{"formula": "SrIn4Ge3", "sg": "P4/mmm", "xc": "DFT-LDA", "remark": "doubtful: it includes the strain energy of another functional's geometry", "formation energy [eV/atom]": -0.12}
{"formula": "Se", "sg": "Pm-3m", "xc": "r²SCAN", "volume [Å³/atom]": 22.2, "experiment": "Se (P21/c): volume = 29.81 Å³/atom (299 K, diffraction)"}
{"formula": "CdHgO2", "sg": "P4/nmm", "xc": "SOGGA", "volume [Å³/atom]": 13.5, "experiment": "CdHgO2 (C2/m): volume = 15.04 Å³/atom (diffraction)"}
{"formula": "C12H12CrO6", "sg": "No. 146", "case": "pressure: 1.5 GPa", "xc": "rVV10", "lowest optical phonon at the zone centre (negative if imaginary) [cm⁻¹]": 81.59}
{"formula": "niobium monoxide", "sg": "No. 129", "xc": "DFT-LDA", "volume [Å³/atom]": 11.1, "experiment": "NbO (Pm-3m): volume = 12.44 Å³/atom (diffraction)"}
{"formula": "Ba3HfZr2P6", "sg": "No. 12", "xc": "GGA-PBEsol", "formation energy [eV/atom]": -1.19}
{"formula": "CaAg2GeS3Se", "sg": "P21", "case": "on the lattice of SrAg2GeS3Se", "xc": "HSE", "mean distance to the nearest neighbour [Å]": 2.388, "mean distance from the Ca site to its 8 nearest neighbours [Å]": 3.188}
{"formula": "CoPt5Zn4", "sg": "P4/mmm", "xc": "r2SCAN+rVV10", "density of states within about 0.2 eV of the Fermi level [states/eV per atom]": 0.322, "spin polarisation near the Fermi level [%]": -28.97, "largest spin moment on one atom [μB]": 2.244}
{"formula": "Sr2ScPt4Ga3", "sg": "No. 115", "xc": "SevenNet-l3i5 (machine-learned potential)", "remark": "without LO-TO splitting", "highest zone-center phonon [cm-1]": 213}
{"formula": "C28H24N2O4S4", "sg": "P-1", "case": "at 1.5 GPa", "xc": "r2SCAN+D3(BJ)", "lattice constant a [Å]": 4.561, "lattice constant b [Å]": 10.71, "lattice constant c [Å]": 12.32, "density [g/cm³]": 1.682, "mean distance to the nearest neighbour [Å]": 1.201, "shortest distance from C to its first shell of neighbours [Å]": 1.078}
{"formula": "MgCd3Po4", "sg": "No. 215", "xc": "HSE", "calculated band gap [eV]": 0.56}
{"formula": "Sc6InGaN8", "sg": "No. 5", "xc": "rSCAN", "remark": "doubtful: it includes the strain energy of another functional's geometry", "formation energy [eV/atom]": -1.64}